We ran DFT-PBEsol on Hf2MoSiC4 [P3m1] (+2.25% uniaxial strain along [1-100]) and found that its cell volume per atom is 13.5 Å³/atom.
Measurements on Ta2O5 (Pmmm) at ambient pressure find a volume of 12.73 Å³/atom (diffraction). We ran r²SCAN+rVV10+SOC on B-Ta2O5 [C2/c] (at 6 GPa) and found that its cell volume per atom is 11.3 Å³/atom.